{"compound": "rutile-type PdF2", "method": "r²SCAN", "computed VBM–CBM gap [eV]": 1.45}
{"compound": "SrSb2Te4", "space_group": "P21/m", "system": "no spin", "method": "r²SCAN", "heat of formation [eV atom⁻¹]": -0.62}
{"compound": "SrRu2S5", "space_group": "P-1, no. 2", "method": "r²SCAN", "volume [Å³/atom]": 18.0}
{"compound": "Al2WO6", "space_group": "P321, no. 150", "method": "r²SCAN", "total magnetic moment per atom [μB/atom]": 0.00}
{"compound": "MgGe2Se5", "space_group": "I4/mmm, no. 139", "method": "r2SCAN+rVV10", "density ρ [g/cm³]": 5.45, "energy relative to the most stable decomposition products [meV atom⁻¹]": 194, "cohesion energy [eV atom⁻¹]": 3.34, "DOS(EF) [per eV per atom]": 0.36}
{"compound": "Bi2ZnFeTe5", "space_group": "P-1, no. 2", "method": "r2SCAN+rVV10", "volume [Å³/atom]": 31.7}
{"compound": "BaMn3FeF11", "space_group": "R3c, no. 161", "method": "r²SCAN", "bulk modulus B0 [GPa]": 71}
{"compound": "Nb2FeC", "space_group": "P63/mmc, no. 194", "method": "PBEsol", "volume [Å³/atom]": 13.0}
{"compound": "RuWO4", "space_group": "P21", "method": "r²SCAN", "total magnetic moment per atom [μB/atom]": 0.00}
{"compound": "NpPd2Sb", "space_group": "Cmcm, no. 63", "method": "r2SCAN+rVV10", "heat of formation [eV atom⁻¹]": -0.70}
{"compound": "MoRu3", "space_group": "P-6m2, no. 187", "system": "(10-10) surface plane", "method": "r²SCAN", "γ_surf [J m-2]": 2.81}
{"compound": "Zn4P2S", "space_group": "P43212", "system": "(103) surface", "method": "r2SCAN+rVV10", "remark": "may be polar", "γ_surf [J m-2]": 0.80}
{"compound": "CrPoI", "space_group": "F-43m, no. 216", "method": "r2SCAN with spin-orbit coupling, self-consistent", "MAE per unit volume K in r2SCAN with self-consistent spin-orbit coupling [MJ/m³]": 1.51, "MAE per magnetic atom (r2SCAN, self-consistent) [meV]": 0.881}
{"compound": "Mn2Be", "space_group": "I4/mcm, no. 140", "method": "PBEsol+DMFT at 600 K with a fixed double counting, paramagnetic", "band gap of the paramagnetic state from DMFT [eV]": 0.0, "largest DMFT instantaneous local moment m_inst along the spin quantisation axis [Bohr magnetons]": 3.06, "long-time local moment from DMFT [Bohr magnetons]": 2.57}
{"compound": "Sr2Fe2O5", "space_group": "Ima2", "lab value": "volume = 13.57 Å³/atom (diffraction)", "method": "r2SCAN+U", "volume [Å³/atom]": 13.6}
{"compound": "TiSi2", "space_group": "I41/amd, no. 141", "system": "without spin polarization", "lab value": "TiSi2 (Fddd): volume = 14.14 Å³/atom (diffraction)", "method": "r²SCAN", "volume [Å³/atom]": 14.2}
{"compound": "MoGa4", "space_group": "Cmmm, no. 65", "method": "the learned potential PET-MAD, at its own relaxed structure and not DFT's", "MLIP-relaxed volume [Å³/atom]": 17.93, "formation energy from a machine learning potential at its own optimized geometries [eV atom⁻¹]": 0.172, "machine-learned force field energy above the hull of competing phases at MLFF-optimised geometries [meV atom⁻¹]": 344}
{"compound": "Sn2MoTe5", "space_group": "P-1, no. 2", "method": "r2SCAN+rVV10", "density ρ [g/cm³]": 6.71, "energy relative to the most stable decomposition products [meV atom⁻¹]": 30, "cohesion energy [eV atom⁻¹]": 3.41, "DOS(EF) [per eV per atom]": 0.27}
{"compound": "Sc2Ag3Ge3", "space_group": "Imma", "method": "r²SCAN", "computed VBM–CBM gap [eV]": 0.00}
{"compound": "Ta2VN5", "space_group": "Pm, no. 6", "method": "r²SCAN", "computed VBM–CBM gap [eV]": 0.00}
{"compound": "TiMo2In", "space_group": "Fm-3m", "method": "r²SCAN", "volume [Å³/atom]": 17.1}
{"compound": "La3AgO5", "space_group": "P3m1, no. 156", "method": "r²SCAN", "density ρ [g/cm³]": 6.22, "energy relative to the most stable decomposition products [meV atom⁻¹]": 39, "cohesion energy [eV atom⁻¹]": 6.28, "DOS(EF) [per eV per atom]": 0.14}
{"compound": "CrZn2", "space_group": "P63/mmc, no. 194", "method": "r²SCAN", "total magnetic moment per atom [μB/atom]": 0.00}
{"compound": "ZnRuF7", "space_group": "P212121", "method": "r2SCAN+rVV10", "volume [Å³/atom]": 13.3}
{"compound": "Ag2Be2SnS5", "space_group": "Pc", "method": "r2SCAN+rVV10", "volume [Å³/atom]": 19.4}
{"compound": "PtAu2ZrO5", "space_group": "Pm, no. 6", "method": "r²SCAN", "maximum local magnetic moment [Bohr magnetons]": 0.12, "Js [T]": 0.01, "magnitude of the spin polarization at the Fermi level [%]": 33, "ferromagnetic stabilization energy relative to the lowest competing magnetic order [meV per magnetic atom]": 17}
{"compound": "BaCo4Pt2", "space_group": "C2/m, no. 12", "method": "r²SCAN", "remark": "the magnetic order is undecided", "maximum local magnetic moment [Bohr magnetons]": 1.99, "Js [T]": 0.70, "magnitude of the spin polarization at the Fermi level [%]": 56, "ferromagnetic stabilization energy relative to the lowest competing magnetic order [meV per magnetic atom]": 0.0}
{"compound": "SrZn2MoN4", "space_group": "P6522, no. 179", "method": "r²SCAN", "density ρ [g/cm³]": 5.60, "energy relative to the most stable decomposition products [meV atom⁻¹]": 67, "cohesion energy [eV atom⁻¹]": 4.24}
{"compound": "Mg3VN2Se2", "space_group": "P21/c", "method": "r2SCAN+rVV10", "heat of formation [eV atom⁻¹]": -1.13}
{"compound": "TiCu3P2", "space_group": "P21/c, no. 14", "method": "r2SCAN+rVV10", "heat of formation [eV atom⁻¹]": -0.40}
{"compound": "Ba2O(O2)", "space_group": "P63/mmc, no. 194", "method": "r²SCAN", "heat of formation [eV atom⁻¹]": -2.16}
{"compound": "Cu9Ta16O48", "space_group": "Fmmm, no. 69", "method": "r²SCAN", "volume [Å³/atom]": 11.7}